- orthorhombic perovskite barium metatitanate, (010)-plane biaxial strain: -0.75%: GLLB-SC calculated band gap E$_g$ 4.12 eV [lab value: BaTiO3 (P4mm): band gap = 3.3 eV (n-type)]
- trigonal GaB$_5$N$_5$P (P3m1): rev-vdW-DF2 calculated band gap E$_g$ 0.00 eV
- hexagonal ordered W$_{0.5}$Mo$_{0.5}$S$_2$ (P$\bar{6}$m2), (0001)-plane biaxial strain: +1.5%: GW (G0W0@LDA) calculated band gap E$_g$ 1.15 eV [lab value: unstrained W0.5Mo0.5S2 (alloy, P63/mmc): band gap = 1.4 eV (photoluminescence at ambient conditions)]
- In$_6$Se$_5$S, 2D form: r2SCAN calculated band gap E$_g$ 1.98 eV
- RhCo2 (C2/m), -1% uniaxial strain along [010]: LDA calculated band gap E$_g$ 0.00 eV
- SnSiO4 (R-3m), at 2 GPa: HSE06@PBE calculated band gap E$_g$ 4.90 eV
- orthorhombic Ca$_2$CdGe (calcium cadmium germanide) (Fmmm), uniaxial strain ε = +2% along [001]: PBE+D3(BJ) calculated band gap E$_g$ 0.00 eV
- Ga4Se3S (P3m1), -1% biaxial strain in the (0001) plane: HSEsol calculated band gap E$_g$ 1.86 eV
- hexagonal boron nitride (P$\bar{6}$m2): GW (G0W0@PBEsol) calculated band gap E$_g$ 5.94 eV [lab value: optical gap = 6.04 eV (deep-UV cryogenic micro-photoluminescence of the exciton)]
- orthorhombic ordered Sn$_{0.25}$Si$_{0.75}$O$_2$ (Cmmm): HSE06@PBE calculated band gap E$_g$ 5.39 eV
- rock-salt cadmium monosulfide: HSEsol calculated band gap E$_g$ 1.12 eV [lab value: CdS (wurtzite, P63mc): band gap = 2.45 eV (direct)]
- In2SeS (P-6m2): LDA calculated band gap E$_g$ 0.46 eV
- cubic trilithium bismuthide (Fm$\bar{3}$m): GW (G0W0@PBE) calculated band gap E$_g$ 0.90 eV [lab value: band gap = 0.7 eV (thermal gap)]
- monoclinic ordered Mg$_{0.5}$Zn$_{0.5}$O (Cm): HSE06@PBE calculated band gap E$_g$ 3.59 eV [lab value: Mg0.5Zn0.5O (alloy, P63mc): band gap = 4.5 eV (film)]
- LaCu2In (Fm-3m), -1.5% uniaxial strain along [111]: WC calculated band gap E$_g$ 0.00 eV
- rhombohedral AuAlI$_4$ (gold aluminum iodide) (R$\bar{3}$m): LDA calculated band gap E$_g$ 0.00 eV
- ordered In0.5Ga0.5AlO3 (#146), -3.6% biaxial strain in the (10-10) plane, other dimensions held: HSE06@PBE calculated band gap E$_g$ 5.60 eV
- scheelite strontium tungsten oxide, uniaxially strained by +3.6% along [001], zero transverse strain: HSE06@PBE calculated band gap E$_g$ 6.25 eV
- trigonal GaAl$_2$N$_3$ (gallium aluminum nitride) (P3m1), (0001)-plane biaxial strain: -2%: PBE0@PBE calculated band gap E$_g$ 4.81 eV [lab value: GaAl2N3 (alloy, P63mc): band gap = 4.87 eV (film, optical transmittance and reflectance)]
- berlinite aluminium orthophosphate (P3$_1$21), (0001)-plane biaxial strain: -1%: HSE06@PBE calculated band gap E$_g$ 7.42 eV [lab value: unstrained AlPO4 (phase not stated): optical gap = 8.1 eV]
- rhombohedral ordered Sn$_{0.2}$Si$_{0.8}$C (R3m), at 3 GPa: PBE0+D3(BJ)-ATM calculated band gap E$_g$ 2.60 eV
- tetragonal ordered W$_{0.5}$Mo$_{0.5}$O$_3$ (P4/n), (001)-plane biaxial strain: +2.4%: PBEsol (remark: doubtful: the gap is so narrow that the bands may be crossed or inverted) calculated band gap E$_g$ 0.12 eV
- rhombohedral Sc$_2$RuFeO$_6$ (scandium ruthenium iron oxide) (R3): PBE calculated band gap E$_g$ 0.00 eV
- MnWO4 (P2/c), no spin: PBEsol calculated band gap E$_g$ 0.00 eV
- orthorhombic intermetallic WMo$_2$ (Fmmm): LAK calculated band gap E$_g$ 0.00 eV
- rhombohedral Mg$_2$HfSiO$_6$ (R3): PBEsol calculated band gap E$_g$ 4.90 eV
- monoclinic aluminium monoselenide (C2/m): HSE06@PBE calculated band gap E$_g$ 1.92 eV
- Mg2SnGeO6 (R3): LDA calculated band gap E$_g$ 3.36 eV
- zinc-blende gallium monoarsenide (F$\bar{4}$3m), uniaxial strain ε = -1% along [111]: GW (G0W0@PBE) calculated band gap E$_g$ 0.97 eV [lab value: unstrained GaAs (zincblende, F-43m): band gap = 1.43 eV]
- cristobalite-type boron orthophosphate (I$\bar{4}$): HSE06@PBE calculated band gap E$_g$ 9.26 eV
- rhombohedral ordered AlP$_{0.5}$As$_{0.5}$ (R3m): HSE06@PBE calculated band gap E$_g$ 2.10 eV
- rock-salt rubidium hydride (Fm$\bar{3}$m), (001)-plane biaxial strain: -1%: LDA calculated band gap E$_g$ 2.47 eV [lab value: unstrained RbH (Fm-3m): band gap = 4.91 eV (powder, optical transmission)]